| formula | space group | system | lab value | method | remark | V/N [Å³ per atom] |
|---|---|---|---|---|---|---|
| AlPdAu6 intermetallic | I4/mmm | - | - | DFT-r2SCAN | - | 16.8 |
| IrSbP | P21/c | +3% equibiaxial strain in (001) | - | DFT-PBEsol | - | 19.2 |
| Sc2NiSb (scandium nickel antimonide) | Amm2 | - | - | r2SCAN+rVV10 | - | 19.9 |
| TiPtSi (titanium platinum silicide) | F-43m | - | - | DFT-PBEsol | - | 16.6 |
| inverse perovskite Sr3SnO | - | uniaxially strained by +1.6% along [001] | - | optPBE-vdW | - | 27.9 |
| MgLaCuGa intermetallic | F-43m | - | - | MS-B86bl | - | 21.4 |
| TiCu2Al | Fm-3m | - | volume 13.66 Å³/atom (diffraction) | DFT-PBEsol | - | 13.2 |
| InAl7N5As3 | Pm | - | - | r2SCAN+D3(BJ) | - | 14.8 |
| Cs4H4TeSSe2 | Cm | - | - | rMS-RPBEl | doubtful: it relaxed to a cell whose proportions differ from the given one's by over 8% | 41.6 |
| 15R-SiC | - | uniaxially strained by +0.8% along [11-20] | unstrained SiC (P3m1): volume 10.33 Å³/atom (diffraction) | non-SCC DFTB (tight binding) | - | 10.6 |
| gamma-GaSe | R3m | - | GaSe (P63/mmc): volume 24.24 Å³/atom (diffraction) | HSE06+D3 | - | 25.0 |
| ZnIn2Se4 (zinc indium selenide) | P-42m | +2% equibiaxial strain in (001) | unstrained ZnIn2Se4 (I-4): volume 26.60 Å³/atom (diffraction) | vdW-DF3-opt1 | - | 27.0 |